Task: estimate the optB88-vdW result for S₄SeSn (P2/m) (at 2 gigapascals) (remark: without LO-TO splitting).
Answer: highest optical phonon frequency at Γ 329 cm^-1

Q: What does LDA give for CuMgRhZr (F4̄3m) (remark: without LO-TO splitting)?
A: The highest optical phonon frequency at Γ is 288 cm^-1.

Q: What does PBEsol give for GaAl2PAs2 (P3m1) (at 4 GPa) (remark: without LO-TO splitting)?
A: The highest optical phonon frequency at Γ is 445 cm^-1.

Task: estimate the SevenNet-l3i5 (machine-learned potential) result for MnNiYZn (R3m) (remark: doubtful: it relaxed to a cell whose proportions differ from the given one's by over 8%; without LO-TO splitting).
Answer: highest optical phonon frequency at Γ 260 cm^-1

Task: estimate the MACE-MPA-0 (machine-learned potential) result for ordered ZrCuAgIn₀.₅Al₀.₅ (P4̄m2) (remark: without LO-TO splitting).
Answer: highest optical phonon frequency at Γ 245 cm^-1

Q: What does PBEsol give for rock-salt gallium(II) telluride (biaxial ε_∥ = +2.25%, (001) plane) (remark: without LO-TO splitting)?
A: The highest optical phonon frequency at Γ is 123 cm^-1.
Measurements on unstrained GaTe (C2/m) find a highest zone-centre phonon of 284 cm⁻¹ (Raman scattering).

Q: What does r2SCAN give for As₂Ga₃Sb (Pmn2₁) (remark: without LO-TO splitting)?
A: The highest optical phonon frequency at Γ is 265 cm^-1.

Task: estimate the SOGGA result for BaF₂Mg (R3̄m) (remark: without LO-TO splitting).
Answer: highest optical phonon frequency at Γ 368 cm^-1

Q: What does r2SCAN give for ordered Mg₀.₂₅Cd₀.₅Zn₀.₂₅O (R3m) (strained +3.6% in shear between [0001] and [112̄0]) (remark: without LO-TO splitting)?
A: The highest optical phonon frequency at Γ is 612 cm^-1.

Q: What does r2SCAN give for Cu₄HfLi (F4̄3m) (remark: without LO-TO splitting)?
A: The highest optical phonon frequency at Γ is 362 cm^-1.

Task: estimate the r2SCAN result for CaMgO₂ (R3̄m) (biaxial ε_∥ = -0.8%, (0001) plane) (remark: without LO-TO splitting).
Answer: highest optical phonon frequency at Γ 536 cm^-1

Q: What does GFN1-xTB (tight binding) give for wurtzite indium(III) phosphide (strained +4.5% in shear between [112̄0] and [0001]) (remark: without LO-TO splitting)?
A: The highest optical phonon frequency at Γ is 337 cm^-1.
Experimentally, unstrained InP (zinc blende, F-43m) has a highest zone-centre phonon of 302 cm⁻¹ (confocal micro-Raman).

Q: What does PET-OMAD-S (machine-learned potential) give for IrPtCuGa (F-43m) (remark: without LO-TO splitting)?
A: The highest optical phonon frequency at Γ is 206 cm^-1.

Q: What does PBEsol give for Fe₂Ni₃Pt (P4/mmm) (remark: without LO-TO splitting)?
A: The highest optical phonon frequency at Γ is 289 cm^-1.

Q: What does PET-OMAD-S (machine-learned potential) give for TaP (Pnma) (remark: without LO-TO splitting)?
A: The highest optical phonon frequency at Γ is 395 cm^-1.
In the lab, TaP (I41md) shows a highest zone-centre phonon of 411 cm⁻¹ (single crystal, Raman at room temperature).

Task: estimate the HSE06 result for Au₄Si (I4̄2m) (uniaxial [110] strain of -3%) (remark: without LO-TO splitting).
Answer: highest optical phonon frequency at Γ 321 cm^-1

Q: What does HSE06 give for beta-cristobalite AlPO4 (F-43m) (remark: without LO-TO splitting)?
A: The highest optical phonon frequency at Γ is 1207 cm^-1.

Task: estimate the GAM result for As₄Ca₃Cd₂Cu₂ (P3̄m1) (biaxial ε_∥ = -2.25%, (112̄0) plane) (remark: without LO-TO splitting).
Answer: highest optical phonon frequency at Γ 210 cm^-1

Task: estimate the r2SCAN+D3(BJ) result for vanadium(IV) telluride (P3̄m1) (remark: without LO-TO splitting).
Answer: highest optical phonon frequency at Γ 267 cm^-1

Q: What does LDA give for MoW3Te8 (P-6m2) (remark: without LO-TO splitting)?
A: The highest optical phonon frequency at Γ is 283 cm^-1.

Task: estimate the PBEsol result for Mo₄NbRu (Cmm2) (remark: without LO-TO splitting).
Answer: highest optical phonon frequency at Γ 257 cm^-1

Task: estimate the LDA result for AsNaSn (P3m1) (remark: without LO-TO splitting).
Answer: highest optical phonon frequency at Γ 223 cm^-1

Task: estimate the PBEsol result for AgCuTi₄ (P4/mmm) (remark: without LO-TO splitting).
Answer: highest optical phonon frequency at Γ 297 cm^-1

Task: estimate the PBEsol result for Al₄As₃GaNP (Cm) (remark: without LO-TO splitting).
Answer: highest optical phonon frequency at Γ 685 cm^-1

Q: What does r2SCAN give for InAl2BN4 (P-42m) (at 5 GPa) (remark: without LO-TO splitting)?
A: The highest optical phonon frequency at Γ is 778 cm^-1.

Q: What does PET-OMat-S (machine-learned potential) give for Mo₂NiRh₃ (P6̄m2) (remark: without LO-TO splitting)?
A: The highest optical phonon frequency at Γ is 248 cm^-1.

Q: What does PBEsol give for GeRh₄TiZn₂ (P4/mmm) (remark: without LO-TO splitting)?
A: The highest optical phonon frequency at Γ is 288 cm^-1.

Q: What does PBEsol give for GeLi₂RaSe₄ (I4̄2m) (ε_biax = +1.6% in the (001) plane, all other strains zero) (remark: without LO-TO splitting)?
A: The highest optical phonon frequency at Γ is 280 cm^-1.

Task: estimate the r2SCAN+D3(BJ)-ATM result for RbK2NaBr4 (P2/m) (-1.5% biaxial strain in the (001) plane) (remark: without LO-TO splitting).
Answer: highest optical phonon frequency at Γ 158 cm^-1

Task: estimate the LDA result for tetradymite-type Sb₂SeTe₂ (R3̄m) (at 4 gigapascals) (remark: without LO-TO splitting).
Answer: highest optical phonon frequency at Γ 191 cm^-1
In experiments on Sb2SeTe2 (rhombohedral tetradymite-type, R-3m) at ambient pressure, the highest zone-centre phonon is 168 cm⁻¹ (300 K, polarised micro-Raman).

Q: What does PBEsol give for V2Ag2C (R-3m) (remark: without LO-TO splitting)?
A: The highest optical phonon frequency at Γ is 740 cm^-1.

Q: What does MACE-MPA-0 (machine-learned potential) give for Co₄Ni₅ (I4/mmm) (remark: without LO-TO splitting)?
A: The highest optical phonon frequency at Γ is 248 cm^-1.